Computed values

With hybrid DFT (HSE06), we obtain for CaPbB4C4 (space group I422, tetragonal) a computed band gap of 0.72 eV.
In the lab, bulk Si (crystalline, Fd-3m) shows a band gap of 1.1 eV. With DFT (LDA), we obtain for a (111) slab of silicon (Si) (12.6 Å film, hydrogen-capped) a computed band gap of 0.85 eV.
With HSE06@PBE, we obtain for SnPbGe2S4 (space group Pm, monoclinic) a computed band gap of 1.61 eV.
Experimentally, bulk RuSb2 (Pnnm) has a band gap of 0.3 eV (powder, 300 K, thermal activation of conductivity). Calculations on a (100)-oriented marcasite-type ruthenium diantimonide surface (9.0 Å film) with revTPSS yield a computed band gap of 0.00 eV.
In the lab, MgGeO3 (Pbca) shows an optical gap of 5.68 eV (polycrystal, 295 K, diffuse reflectance). With PBE0, we obtain for magnesium metagermanate ilmenite a computed band gap of 6.14 eV.
Calculations on a (10-10)-oriented Hf3Sb2S3 surface (space group P-62m, hexagonal) (18.8 Å film) with DFT-PBE yield a computed band gap of 0.00 eV.
With r²SCAN+rVV10, we obtain for a 2D sheet of Zn3SiSe (space group P3m1, trigonal) (3 layers) a computed band gap of 0.00 eV.
Calculations on a (11-20)-oriented ordered In0.5Ga0.5As0.5Sb0.5 surface (space group P3m1, trigonal) (4.4 Å film) with DFT-PBEsol yield a computed band gap of 1.61 eV.